First-principles data

| Crystal | Symmetry | Case | experiment | Method | Remark | Result |
|---|---|---|---|---|---|---|
| LaS4Tl2Y | P2/m, monoclinic | +1.6% isotropic strain within the (001) plane | - | LDA | - | strain energy 3.594 meV per atom; mean in-plane normal stress in the tension-positive convention 1.372 GPa |
| Au2CuHf | P4/mmm, tetragonal | - | - | r2SCAN+SOC | - | D(E) averaged from about 0.2 eV below to about 0.2 eV above EF 0.611 states/eV per atom |
| OP2Zr2 | C2/m, monoclinic | - | - | PBEsol | - | incompressibility 92 GPa |
| rhombohedral KNbO3 | R3m, rhombohedral | +1% biaxial strain parallel to (10-10), zero out-of-plane strain | - | RS-DDH | - | calculated band gap Eg 4.08 eV |
| Hf2N2Nb | R-3m, rhombohedral | - | - | r2SCAN+rVV10 | - | formation energy -1.37 eV atom⁻¹ |
| Al4CuInO8 | R3m, rhombohedral | lattice parameters set to CuAl4GaO8 values | - | HSEsol | without LO-TO splitting | ω_max(Γ) 832 cm^-1 |
| MgZrTiO5 | Cmc21 | at 8 GPa | - | PBEsol | - | static dielectric constant κ 18.1 |
| Sr2SnO4 | P21/m | on the lattice of Sr2GeO4 | unstrained Sr2SnO4 (Cmce): optical gap 4.6 eV (roughly, at an unstated temperature, by optical absorption) | HSE06 | - | calculated band gap Eg 4.44 eV |
| Nb3AsP2 | P-6m2 | - | - | mBEEF | - | D(E) averaged from about 0.2 eV below to about 0.2 eV above EF 0.247 states/eV per atom |
| CaI4Tl2 | C2/m, monoclinic | - | - | HSE06 | - | calculated band gap Eg 3.15 eV |
| MgCdSe2 | R3m | on the lattice of MgZnSe2 | - | GAM | - | calculated band gap Eg 1.63 eV |
| ordered Cd0.4Zn0.6Se0.8Te0.2 | Imm2, orthorhombic | lattice parameters set to Mg2Zn3Se4Te values | - | PBEsol | doubtful | direction-averaged optical dielectric constant 8.117; direction-averaged n(0) 2.849 |
| AlNaO4Sn | I-4, tetragonal | - | - | PBEsol | without LO-TO splitting | ω_max(Γ) 782 cm^-1 |
| CsRbS4SrTh | P2/m, monoclinic | - | - | HSE06 | - | density ρ 4.387 g/cc; average nearest-neighbour interatomic distance 2.984 Å; lattice parameter along the a axis 7.499 Å; unit-cell edge length b 4.297 Å; lattice parameter c 8.190 Å; conventional-cell β 107.1 ° |
| MgYNO | Pmc21 | - | - | MACE-MPA-0 (machine-learned potential) | - | frequency of the lowest Γ-point optical mode (negative values denote imaginary frequencies) 89.42 cm^-1 |
| MnNbAl | P63/mmc | - | - | HSEsol | - | total magnetic moment per atom 0.90 μB per atom |
| Au2GeMnS4 | I-4, tetragonal | lattice parameters set to Ag2MnGeS4 values | - | PBEsol | - | total magnetic moment per atom 0.00 μB per atom |
| NbSe2Br2 | C2/m | - | - | PET-OMAD-S+D3(BJ) (machine-learned potential) | doubtful: it relaxed to a cell whose proportions differ from the given one's by over 8%; without LO-TO splitting | ω_max(Γ) 333 cm^-1 |
| Hf2S2Se4Sn | P3m1, trigonal | +1.5% isotropic strain within the (0001) plane | - | r2SCAN+D3(BJ) | - | strain energy 5.112 meV per atom; mean in-plane normal stress in the tension-positive convention 2.169 GPa |
| Ge3MgZn2 | Cmmm, orthorhombic | - | - | HSE06 | - | volume per atom 17.9 Å^3/atom |
| Hf4PdRh | P4/mmm, tetragonal | - | - | PET-MAD-S 1.6 (machine-learned potential) | - | formation energy -0.57 eV atom⁻¹ |
| CrCuO2 | Cmcm, orthorhombic | - | - | LDA | - | total magnetic moment per atom 0.00 μB per atom |
| monoclinic Ga2O3 | - | +1.5% isotropic strain within the (010) plane | - | GFN1-xTB (tight binding) | - | strain energy 3.721 meV per atom; mean in-plane normal stress in the tension-positive convention 3.465 GPa |
| ordered CdSn0.5Ge0.5N2 | I-4, tetragonal | - | - | B3LYP | - | volume per atom 14.7 Å^3/atom |
| Bi4Ga7P2Sb | R3m, rhombohedral | - | - | SG4 | - | calculated band gap Eg 0.00 eV |
| AlGa2Ni3 | P4/mmm, tetragonal | - | - | PBEsol | - | D(E) averaged from about 0.4 eV below to about 0.4 eV above EF 0.464 states/eV per atom |
| Br2Ca3ISb | P4/mmm, tetragonal | - | - | SevenNet-0 (machine-learned potential) | - | formation energy -1.67 eV atom⁻¹ |
| Se7Si2Y2 | C2/m, monoclinic | - | - | r2SCAN | - | frequency of the lowest Γ-point optical mode (negative values denote imaginary frequencies) -125.1 cm^-1; direction-averaged optical dielectric constant 6.915; direction-averaged n(0) 2.630 |
| ordered Sc2P0.5As0.5Bi | P2/m, monoclinic | - | - | r2SCAN | - | D(E) averaged from about 0.2 eV below to about 0.2 eV above EF 0.220 states/eV per atom |
| Al2BaGe2La | P-3m1, trigonal | - | - | PET-OMat-S (machine-learned potential) | - | frequency of the lowest Γ-point optical mode (negative values denote imaginary frequencies) 72.48 cm^-1 |
| PdSb3Ti2 | P-4m2, tetragonal | lattice parameters set to Hf2PdSb3 values | - | LDA | - | D(E) averaged from about 0.2 eV below to about 0.2 eV above EF 0.803 states/eV per atom |
| InAl2SbAs2 | Immm | - | - | HSE06 | - | volume per atom 21.7 Å^3/atom |